DFT results

## tungsten silicide (WSi) (#187)
r²SCAN results
atomic volume: 15 Å3/atom

## aluminum arsenide (AlAs), at 2 GPa
GGA-PBEsol results
atomic volume: 22 Å3/atom
experiment: AlAs (F-43m) at ambient pressure: volume 22.67 Å³/atom (diffraction)